We ran HSE06@PBE on Y2InGaS6 (P-6m2, hexagonal) (at 6 GPa) and found that its theoretical minimum direct energy gap is 1.513 eV.

When ordered WS1.5Se0.5 (P3m1, trigonal) is calculated with LDA, the theoretical minimum direct energy gap is 1.270 eV.

When ordered In0.5Ga0.5N (P-4m2, tetragonal) (+5.4% shear strain between [110] and [001]) is calculated with PBE, the theoretical minimum direct energy gap is 0.276 eV. In the lab, In0.5Ga0.5N (alloy, wurtzite, P63mc) shows a band gap of 1.75 eV (film, 295 K, optical absorption).

We ran PBE0 on Mg3ZnSi4P8 (P1, triclinic) and found that its theoretical minimum direct energy gap is 3.115 eV.

When wurtzite aluminum nitride (on the lattice of GaN) is calculated with PBEsol, the theoretical minimum direct energy gap is 3.487 eV. In the lab, unstrained AlN (wurtzite, P63mc) shows a band gap of 6.0 eV (300 K).

We ran PBE0@PBE on NaSH (sodium hydrogen sulfide) (P4/nmm, tetragonal) and found that its theoretical minimum direct energy gap is 5.136 eV.

When TeMoO6 (P4/mbm) is calculated with r2SCAN, the theoretical minimum direct energy gap is 0.621 eV.

When YGaAlN3 (P3m1, trigonal) is calculated with PBE0, the theoretical minimum direct energy gap is 3.407 eV.

When CaCo2SnO6 (R32, rhombohedral) (at 3 GPa) is calculated with PBEsol (remark: doubtful: the gap is so narrow that the bands may be crossed or inverted), the theoretical minimum direct energy gap is 0.200 eV.

When TiGeSiO6 (P2, monoclinic) (-2.4% uniaxial strain along [001]) is calculated with PBEsol, the theoretical minimum direct energy gap is 4.300 eV.

When 4H-silicon carbide (P6_3mc, hexagonal) (+1% biaxial strain in the (0001) plane) is calculated with GFN1-xTB (tight binding), the theoretical minimum direct energy gap is 3.132 eV. When unstrained SiC (3C, F-43m) is measured, the smallest direct gap is 6.0 eV (298 K).

When a free-standing 2D crystal of WMoSe3Te (+0.75% uniaxial strain along a shortest lattice vector) is calculated with rev-vdW-DF2, the theoretical minimum direct energy gap is 1.363 eV.

We ran rSCAN on fluorite TiO2 (Fm-3m) and found that its theoretical minimum direct energy gap is 2.210 eV. Measurements on TiO2 (anatase, I41/amd) find a smallest direct gap of 3.5 eV.

When γ-silver sulfide iodide is calculated with PBE+D3(BJ), the theoretical minimum direct energy gap is 0.976 eV. In the lab, Ag3SI (α, Im-3m) shows an optical gap of 1.47 eV (298 K, quenched, photoacoustic spectroscopy).

We ran PBE0@PBE on ordered Ge0.25Si0.75O2 (Immm, orthorhombic) (at 4 GPa) and found that its theoretical minimum direct energy gap is 6.851 eV.

We ran HSE06 on zincblende gallium phosphide (F-43m, cubic) and found that its theoretical minimum direct energy gap is 2.336 eV. In the lab, GaP (F-43m) shows a smallest direct gap of 2.74 eV (approximate).

When Mg3Zn3Al4N8 (C2) (-1.5% uniaxial strain along [010]) is calculated with LDA, the theoretical minimum direct energy gap is 2.257 eV.

When Al3P2As (P3m1) (+4.5% shear strain between [1-100] and [11-20]) is calculated with PBE0, the theoretical minimum direct energy gap is 3.849 eV.

When a free-standing 2D crystal of Sb2Te3 (antimony(III) telluride) (-0.5% biaxial strain in its plane) is calculated with PBE, the theoretical minimum direct energy gap is 0.873 eV.

We ran r2SCAN on Pb4Zr2Sb2O13 (Imm2) (at 9 GPa) and found that its theoretical minimum direct energy gap is 2.707 eV.

We ran HSE06 on BaCaMg4As4 (P2/m, monoclinic) and found that its theoretical minimum direct energy gap is 1.812 eV.

We ran GW (G₀W₀@PBE) on rock-salt NaCl (Fm-3m) and found that its theoretical minimum direct energy gap is 8.035 eV. In the lab, it shows a band gap of 9.1 eV.

When CaSrZr2O6 (Cmmm, orthorhombic) is calculated with HSE06@PBE, the theoretical minimum direct energy gap is 5.267 eV.

When Al4Se3S (P3m1) is calculated with HSE06@PBE, the theoretical minimum direct energy gap is 3.085 eV.

When ordered Mg0.375Zn0.625O (Imm2, orthorhombic) (+0.75% biaxial strain in the (010) plane) is calculated with LDA, the theoretical minimum direct energy gap is 1.399 eV.

When BaSrZr2O6 (P4/mmm, tetragonal) (on the lattice of BaSrTi2O6) is calculated with revPBE, the theoretical minimum direct energy gap is 3.547 eV.

When Rb4KNaAu2O2 (P4/mmm, tetragonal) (-3% biaxial strain in the (001) plane) is calculated with HSE03 (remark: doubtful: the step to a band edge, which was taken from another method's bands, may not hold here), the theoretical minimum direct energy gap is 1.091 eV.

We ran LDA on alpha-quartz BeF2 (P3121) (+0.75% biaxial strain in the (0001) plane) and found that its theoretical minimum direct energy gap is 8.275 eV.

We ran GW (G₀W₀@PBE) on Li3N (lithium nitride) (P6/mmm, hexagonal) (+3% biaxial strain in the (10-10) plane) and found that its theoretical minimum direct energy gap is 1.758 eV.

We ran HSEsol on PbMgFeH6 (F-43m, cubic) (at 12 GPa) and found that its theoretical minimum direct energy gap is 2.065 eV.

When GeSb2S4 (R3m, rhombohedral) (-0.75% biaxial strain in the (0001) plane) is calculated with rev-vdW-DF2, the theoretical minimum direct energy gap is 0.200 eV.

We ran HSE06@PBE on Mg2ZrHfO6 (P4/mmm, tetragonal) and found that its theoretical minimum direct energy gap is 2.168 eV.